Computed values

formula  symmetry  case  expt.  functional  remark  calculated band gap Eg [eV]
B3Ga2P6Sc  #156  on the lattice of Ga2AlB3P6  -  vdW-DF-C09  -  0.00
cubic BaO3Sn  -  -  band gap 3.1 eV (perovskite)  DFT-PBE  -  0.33
Lu2O3  P6/mmm  -  Lu2O3 (Ia-3): band gap 5.5 eV (optical edge)  DFT (LDA)  -  1.77
Ga3P2Sb  #156  -  Ga3P2Sb (alloy, F-43m): band gap 1.65 eV (film)  DFT-PBE  -  0.00
hexagonal CdH2O2  -  -1% uniaxial strain along [0001]  CdH2O2 (P-3m1): band gap 4.45 eV (nanostructure, 40 nm, optical absorption)  HSE06@PBE  -  3.20
Se4TaW  #164  +1% biaxial strain in the (0001) plane, other dimensions held  -  r2SCAN+rVV10  -  0.00
GeSe2Sn  #8  -  -  HSE06@PBE  -  0.27
AlGa3N4  #6  -2% biaxial strain in the (001) plane  Al0.25Ga0.75N (alloy): optical gap 4.2 eV (film, nanostructure, 10 K, approximate absorption edge, waveguide layer in GaN quantum dot heterostructure, photoluminescence excitation)  revTPSS  -  2.22
O4SiSn  #141  -  -  HSE06@PBE  -  4.16
BaAl2Te4  I422  -  -  HSE06@PBE  -  2.02
2H-WSe2  P63/mmc  +1% biaxial strain in the (0001) plane  unstrained WSe2 (2H, P63/mmc): band gap 1.2 eV  GW (G0W0@LDA)  doubtful  1.00
Sc2GaN3  P-3m1  -  -  TASK  -  1.56
GeN8Si2Sn3  #6  +1.5% biaxial strain in the (100) plane  -  HSE06@PBE  -  2.29
Pb2ZrTiO6  Fm-3m  -  -  GW (G0W0@PBEsol)  doubtful: the step to a band edge, which was taken from another method's bands, may not hold here  2.68
CoNi3Pt2Si6  #99  -0.5% biaxial strain in the (001) plane  -  LDA (VWN)  -  0.00
BaSrZrTiO6  Pmm2  -2.4% uniaxial strain along [001]  -  DFT-HSE06  -  3.76
AlAsGaSb  #160  +0.8% biaxial strain in the (0001) plane  -  HSE06@PBE  -  0.80
O4SiTi  #3  -0.8% uniaxial strain along [010]  -  DFT-r2SCAN  -  4.51
AlAsGa3P3  #8  +1% biaxial strain in the (001) plane  -  PBE+D3  -  1.25
BeSiCSe  -  sheet, on the lattice of BeSiCTe  -  DFT-HSE06  -  1.60
AgAlCu2  #225  on the lattice of Cu2NiAl  -  DFT-PBEsol  -  0.00
In3Al2P5  R3m  -  In3Al2P5 (alloy, P63mc): band gap 2.23 eV (nanostructure, 300 K, photoluminescence)  DFT-PBEsol  -  1.14
In2GaAlO6  P-6m2  -1% biaxial strain in the (11-20) plane  -  WC  -  1.84
HfO4Zr  #115  -1% biaxial strain in the (001) plane  -  DFT-PBE  -  4.37